formula & space group & system & functional & remark & result & experimental value \\
\hline
Cd$_3$SeTe$_2$ & I4/mmm, tetragonal & at 3 GPa & r2SCAN+rVV10 & - & density of states within about 0.2 eV of the Fermi level 0.292 states/eV per atom & - \\
ZrNi3Ge2Si2 & Pm & +5.4% shear strain between [010] and [100] & MS0 & - & density of states within about 0.2 eV of the Fermi level 0.371 states/eV per atom & - \\
ZrTi$_2$GeO$_8$ & Cm, monoclinic & at 5 GPa & DFT (r2SCAN) & - & longest distance from O to its first shell of neighbours 2.431 Å; change in volume -2.448 % & - \\
MoRu$_3$ & Pmm2, orthorhombic & +2% uniaxial strain along [010] & DFT (r2SCAN) & - & lattice constant a 2.737 Å; lattice constant b 4.419 Å; lattice constant c 4.693 Å; density 11.68 g/cm³; mean distance to the nearest neighbour 2.686 Å; shortest distance from Ru to its first shell of neighbours 2.679 Å & - \\
Cd$_2$LuSbO$_6$ & C2/m, monoclinic & on the lattice of Ca2LuSbO6 & DFT-PBEsol & - & median energy of the optical transitions 7.538 eV & - \\
Cd$_2$Hg$_2$SSe$_3$ & P3m1, trigonal & - & PET-MAD-S 1.6 (machine-learned potential) & - & volume 28 Å³ per atom & - \\
Co$_3$Ni$_5$ & I$\bar{4}$m2, tetragonal & on the lattice of Rh3Ni5 & MACE-MPA-0 (machine-learned potential) & - & shear modulus (Hill average) 76.42 GPa; Young's modulus (Hill average) 187.0 GPa; elastic constant C11 193.0 GPa; elastic constant C12 80.56 GPa; elastic constant C13 73.88 GPa; elastic constant C33 174.9 GPa & - \\
CoNi$_3$Ge$_2$Si$_2$ & Amm2, orthorhombic & - & DFT (LDA) & doubtful: it includes the strain energy of another functional's geometry & formation energy -0.4 eV per atom & - \\
Mg$_2$HfIn & P4/mmm, tetragonal & - & hybrid DFT (HSE06) & - & volume 21 Å³ per atom & - \\
LaCu$_2$BiO$_2$S$_2$ & Cmm2, orthorhombic & - & DFT (r2SCAN) & - & onset of strong absorption (10 per μm) 2.260 eV; reflectance at 589 nm 30.86 %; refractive index at 589 nm 3.493; extinction coefficient at 589 nm 0.145; refractive index at 193 nm 2.688; extinction coefficient at 193 nm 2.024 & - \\
NiGeF$_4$ & C2/c, monoclinic & - & DFT-PBEsol & without LO-TO splitting & highest zone-center phonon frequency 429 cm⁻¹ & - \\
Ca$_2$ZnWO$_6$ & R3, rhombohedral & - & hybrid DFT (HSE06) & - & formation energy -2.5 eV per atom & - \\
IrCo$_4$Ag$_3$ & P3m1, trigonal & - & PET-OMat-S (machine-learned potential) & without LO-TO splitting & highest zone-center phonon frequency 276 cm⁻¹ & - \\
cadmium metaniobate & C2/m, monoclinic & - & DFT (LDA) & - & volume 13 Å³ per atom & - \\
xenon & P6$_3$/mmc, hexagonal & -1.2% biaxial strain in the (0001) plane & HSE06+D3 & - & computed smallest direct gap 7.372 eV; energy relative to the unstrained cell 0.332 meV/atom; mean in-plane stress, positive in tension -0.049 GPa & unstrained Xe (fcc, Fm-3m): band gap 9.3 eV \\
selenium & C2/c, monoclinic & +1% biaxial strain in the (001) plane & LC-ωPBE & - & computed smallest direct gap 6.781 eV & unstrained Se (P3221): smallest direct gap 1.95 eV (at an unstated temperature) \\
L12 Pd3Sn & Pm-3m & -2% biaxial strain in the (001) plane & TM & - & volume 16 Å³ per atom & unstrained Pd3Sn (Pm-3m): volume 15.61 Å³/atom (diffraction) \\
Cu2MoCl6 & R3 & - & r2SCAN+D3(BJ) & - & lattice constant a 6.248 Å; lattice constant c 17.32 Å; density 3.708 g/cm³; mean distance to the nearest neighbour 2.230 Å & - \\
LaAgSb & P6$_3$/mmc, hexagonal & on the lattice of LaCuSb & hybrid DFT (HSE06) & - & density of states within about 0.4 eV of the Fermi level 0.123 states/eV per atom & - \\
D022 niobium trialuminide & I4/mmm, tetragonal & +2.25% shear strain between [100] and [001] & hybrid DFT (HSE06) & - & computed band gap 0.0 eV & unstrained NbAl3 (tI8 (Al3Ti type), I4/mmm): band gap 0 eV (a metal, no gap) \\
LiYBr$_4$ & P2/m, monoclinic & - & HSE06+D3 & - & computed smallest direct gap 4.322 eV & - \\
Mg$_2$HgZn$_2$Se$_5$ & I$\bar{4}$m2, tetragonal & - & HSEsol & - & computed band gap 1.8 eV & - \\
HfPdMn & I4mm, tetragonal & - & DFT (LDA) & not the ground state; doubtful: it includes the strain energy of another functional's geometry & formation energy -0.1 eV per atom & - \\
copper(I) tetrabromoaluminate & I$\bar{4}$, tetragonal & - & DFT-PBEsol & without LO-TO splitting & highest zone-center phonon frequency 379 cm⁻¹ & - \\